Calculated properties

Formula	Symmetry	System	Theory	Remark	Energy of formation [eV per atom]	observed
Na3BrI2	P1, triclinic	ordering with P1 symmetry, 50% of pairs unlike	r2SCAN meta-GGA	doubtful: it includes the strain energy of another functional's geometry	-1.6	-
Ni2CuAl	P4/mmm, tetragonal	-	SCAN+rVV10	-	-0.5	Ni2CuAl (alloy, Pm-3m): formation enthalpy -155.6 kJ/mol (high-temperature direct reaction calorimetry)
InGaAl5N7	R3m, rhombohedral	-	HSE06 hybrid DFT	-	-1.1	-
K5LiSbAs	R3m, rhombohedral	-	PET-OMat-S (machine-learned potential)	-	-0.4	-